First-principles data

formula; symmetry; case; method; remark; result; experiment
AgTlTe; P4/nmm, #129; -; vdW-DF3-opt2; doubtful: it includes the strain energy of another functional's geometry; heat of formation -0.16 eV/atom; AgTlTe (Pnma): formation enthalpy = -62.8 kJ/mol (298 K, EMF)
RuNi2Cu; P-6m2, #187; biaxially strained by -0.5% in the (11-20) plane; PBEsol; -; "density of states within about 0.2 eV of the Fermi energy 1.047 states/eV per atom; mean carrier speed at the Fermi energy 3.249 10⁵ m/s; total energy per atom referenced to zero strain 0.708 meV/atom; average in-plane stress (tensile positive) -2.018 GPa"; -